DFT results

compound & symmetry & case & functional & remark & work function φ [eV] & experiment \\
\hline
(110) δ′-dititanium nitride surface & - & 7.3 Å film & DFT-PBEsol & - & 3.36 & - \\
NiSi (nickel monosilicide) & Pmmn, orthorhombic & (010) slab, 14.6 Å film & DFT-r2SCAN & - & 4.91 & NiSi (Pnma): work function = 4.84 eV (approximate value) \\
FeS & Pnma & (001) surface, 11.1 Å film & DFT-PBE & doubtful & 5.16 & - \\
(110) TiFe surface & Pm-3m, cubic & 8.2 Å film & r2SCAN+rVV10 & - & 4.69 & - \\
FeB-type TiSi & Pnma & (001) surface, 9.9 Å film & DFT-r2SCAN & - & 4.12 & - \\
4H-niobium diselenide & P-6m2, hexagonal & 2D sheet, 2 layers & DFT (LDA) & - & 5.84 & NbSe2 (P63/mmc): work function = 5.9 eV \\
MoB2 (molybdenum diboride) & P6_3/mmc, hexagonal & (10-10) slab, 5.0 Å film & DFT-PBEsol & - & 4.56 & - \\
(010) CaZrCo4Si4 surface & C2/m, monoclinic & 3.8 Å film & PW91 & - & 4.01 & - \\
(010) Sn2GeSi surface & Cm, monoclinic & 5.5 Å film & DFT-PBEsol & - & 4.30 & - \\
(110) Nb2Cr2CN surface & P4mm, tetragonal & 4.3 Å film & DFT-PBEsol & doubtful & 4.05 & - \\
(11-20) RuCoNiAl6 surface & P3m1, trigonal & 6.0 Å film & DFT-PBEsol & - & 4.49 & - \\
(001) Na4IrO4 surface & I4/m, tetragonal & 9.4 Å film & DFT-PBE & - & 3.21 & - \\